S$_3$Sc$_2$ (space group C2/c), neutral point defect V$_{\mathrm{Sc}}$ (site 2 of 2), cell size N$_{atoms}$ = 30 | HSE06 | calculated largest E$_g$ near the Fermi energy: 1.409 eV | calculated energy gap between occupied and unoccupied states: 0.000 eV | total magnetic moment per cell: 2.999 μ_B | largest atomic spin magnetic moment: 0.421 μ_B [measured: undoped S3Sc2 (Fddd): band gap = 2.8 eV]
BiO$_5$SrV (space group P$\bar{1}$), point defect F$_{\mathrm{O}}$ (site 3 of 5), 1 in every 20 substituted | HSE06 | calculated largest E$_g$ near the Fermi energy: 2.272 eV | calculated energy gap between occupied and unoccupied states: 2.272 eV | total magnetic moment per cell: 1 μ_B | largest atomic spin magnetic moment: 0.746 μ_B
wurtzite ZnS (space group P63mc), Sb substituting for Zn, 5.56% Sb | HSE06 | calculated largest E$_g$ near the Fermi energy: 1.272 eV | total magnetic moment per cell: 1 μ_B | largest atomic spin magnetic moment: 0.292 μ_B [measured: undoped ZnS (2H, P63mc): band gap = 3.91 eV (2 K, gap at Gamma)]
N$_3$PZn$_2$ (space group Cm), point defect Te$_{\mathrm{Zn}}$, 1 in every 12 substituted | r2SCAN | calculated largest E$_g$ near the Fermi energy: 1.794 eV | calculated energy gap between occupied and unoccupied states: 1.794 eV [measured: undoped N3PZn2 (Cmc21): band gap = 3.8 eV (powder, 295 K, diffuse reflectance)]
sillimanite (Al$_2$O$_5$Si), point defect Te$_{\mathrm{Al}}$ (4-fold site), 1 in every 16 substituted | HSE06 | calculated largest E$_g$ near the Fermi energy: 2.614 eV | calculated energy gap between occupied and unoccupied states: 2.033 eV | total magnetic moment per cell: 1 μ_B | largest atomic spin magnetic moment: 0.170 μ_B [measured: undoped Al2O5Si (Pnma): band gap = 9.1 eV (single crystal, XPS valence edge plus core-level electron energy loss onset)]
FeNbO$_6$Sr$_2$ (space group P2$_1$/c), neutral point defect Sr$_{\mathrm{Nb}}$, cell size N$_{atoms}$ = 40 | r2SCAN (remark: not the ground state; doubtful: the run may have ended in a false, metastable or unconverged electronic or spin state) | calculated largest E$_g$ near the Fermi energy: 0.393 eV | calculated energy gap between occupied and unoccupied states: 0.393 eV [measured: undoped FeNbO6Sr2 (cubic double perovskite, Fm-3m): band gap = 2.06 eV]
MgO$_3$Si post-perovskite (space group Cmcm), point defect Ti$_{\mathrm{Mg}}$, 1 in every 10 substituted | DD-r2SCANH (remark: doubtful) | calculated largest E$_g$ near the Fermi energy: 4.696 eV [measured: undoped MgO3Si (enstatite, Pbca): band gap = 8.8 eV (300 K, normal-incidence specular reflectance)]
La$_2$O$_9$Sc$_2$Y$_2$ (space group Cm) | DD-r2SCANH | calculated largest E$_g$ near the Fermi energy: 6.263 eV | calculated energy gap between occupied and unoccupied states: 6.263 eV
BiLaO$_2$Te (space group I4mm) | B3PW91 | calculated largest E$_g$ near the Fermi energy: 1.754 eV | calculated energy gap between occupied and unoccupied states: 1.754 eV
chalcopyrite CdSnP2 (space group I-42d), Re substituting for Sn, 1 in 10 | MS1 | calculated largest E$_g$ near the Fermi energy: 0.252 eV | calculated energy gap between occupied and unoccupied states: 0.252 eV [measured: undoped CdSnP2 (chalcopyrite, I-42d): band gap = 1.16 eV]
AlBGaN$_3$ (space group P2$_1$), point defect Ge$_{\mathrm{B}}$, 1 in every 6 substituted | r2SCAN+D3(BJ) | calculated largest E$_g$ near the Fermi energy: 2.915 eV | calculated energy gap between occupied and unoccupied states: 0.257 eV
RaHN (space group I4mm), neutral Ra vacancy, 24-atom cell | DD-PBE0 (remark: doubtful: the moment doesn't fit the electron count, so bands are partly filled on this k-mesh) | calculated largest E$_g$ near the Fermi energy: 1.678 eV | calculated energy gap between occupied and unoccupied states: 0.000 eV | total magnetic moment per cell: 0.999 μ_B | largest atomic spin magnetic moment: 0.307 μ_B
FeSi$_2$ (space group Cmce), point defect Be$_{\mathrm{Si}}$ (site 1 of 2), with 6.25% beryllium | HSE06 | calculated largest E$_g$ near the Fermi energy: 1.012 eV | calculated energy gap between occupied and unoccupied states: 1.012 eV | total magnetic moment per cell: 2 μ_B | largest atomic spin magnetic moment: 1.701 μ_B [measured: undoped FeSi2 (Cmce): band gap = 0.87 eV (direct, optical absorption)]
Sr2CaWO6 (space group P21/c), Ba substituting for Sr, 1 in 8 | r2SCAN | calculated largest E$_g$ near the Fermi energy: 3.572 eV | calculated energy gap between occupied and unoccupied states: 3.572 eV [measured: undoped Sr2CaWO6 (P21/c): band gap = 3.6 eV (powder, diffuse reflectance)]
M'-O$_4$TaY (space group P2/c), point defect Nb$_{\mathrm{Y}}$, 1 in every 4 substituted | HSE06 | calculated largest E$_g$ near the Fermi energy: 3.247 eV | calculated energy gap between occupied and unoccupied states: 1.767 eV | total magnetic moment per cell: 2 μ_B | largest atomic spin magnetic moment: 1.511 μ_B [measured: undoped O4TaY (P2/c): band gap = 5.1 eV (powder, absorption edge and luminescence excitation)]
Cd$_3$PbSe$_3$Te (space group Pmm2), neutral point defect Pb$_{\mathrm{Cd}}$ (next to 2 Se and 2 Te), cell size N$_{atoms}$ = 32 | HSE06 | calculated largest E$_g$ near the Fermi energy: 1.728 eV | calculated energy gap between occupied and unoccupied states: 1.728 eV